With r²SCAN0, we obtain for rhombohedral Ca4As2BrI in #166 ([11-20]–[1-100] shear strain: +1.5%) a theoretical VBM–CBM gap of 3.08 eV.

With r²SCAN+rVV10, we obtain for FeB-type lanthanum monosilicide a theoretical VBM–CBM gap of 0.00 eV. Experimentally, it has a band gap of 0 eV (metallic, no gap).

Calculations on tetragonal In2SiO in #122 with HSE yield a theoretical VBM–CBM gap of 0.00 eV.

Calculations on hexagonal TiGe in #187 with HISS yield a theoretical VBM–CBM gap of 0.00 eV.

With r²SCAN+rVV10, we obtain for AgInZrSe3 in P21/m a theoretical VBM–CBM gap of 0.47 eV.

With evGW0@r²SCAN, we obtain for rhombohedral TiSrN2 in #166 (fixed SrHfN2 cell) a theoretical VBM–CBM gap of 0.62 eV. In experiments on unstrained TiSrN2 (P4/nmm), the band gap is 1.63 eV (polycrystal, optical absorption edge).

Calculations on tetragonal ZnMgTe2 in #122 (-1% (110) biaxial strain) with HSEsol+SOC yield a theoretical VBM–CBM gap of 2.44 eV.

Calculations on FeGa in Pm-3m with HSE yield a theoretical VBM–CBM gap of 0.00 eV.

Calculations on tetragonal SnSi9 in #82 (fixed GeSi9 cell) with MS1 yield a theoretical VBM–CBM gap of 1.05 eV.

Calculations on triclinic AuRbSe2O8 in #2 with HSE yield a theoretical VBM–CBM gap of 3.59 eV.

Calculations on GaAlTeS in P3m1 (-2.4% biaxial strain in the (0001) plane) with rev-vdW-DF2 (remark: doubtful: two programs disagree under rev-vdW-DF2) yield a theoretical VBM–CBM gap of 0.58 eV.

Calculations on antifluorite dimagnesium silicide with mBJ yield a theoretical VBM–CBM gap of 0.58 eV. Experiment gives Mg2Si (Fm-3m) a band gap of 0.77 eV (cubic).